{"compound": "rhombohedral potassium metaniobate", "space_group": "R3m", "experiment": "KNbO3 (orthorhombic perovskite, Amm2): formation enthalpy = -1336 kJ/mol, or -2.769 eV/atom (powder, 298 K, oxide melt solution calorimetry with thermochemical cycle)", "method": "SevenNet-l3i5 (machine-learned potential)", "formation energy from the elements [eV per atom]": -2.45}
{"compound": "Sc4Se3Te3", "system": "sheet", "method": "GGA-PBE", "remark": "doubtful", "effective mass of electrons [mₑ]": 0.52}
{"compound": "alpha-BaSnP2O8", "system": "+1.6% axial strain in the [001] direction", "method": "SevenNet-0+D3(BJ) (machine-learned potential)", "energy difference ΔE with respect to the unstrained lattice [meV atom⁻¹]": 1.110, "uniaxial stress (tension positive) [GPa]": 1.533}
{"compound": "Pr2V2O7", "space_group": "Fd-3m", "method": "GGA-PBEsol", "D_calc [g/cc]": 6.370, "average nearest-neighbour interatomic distance [Å]": 2.012, "lattice parameter along the a axis [Å]": 10.11, "average of the 2 shortest interatomic distances from the Pr site [Å]": 2.189}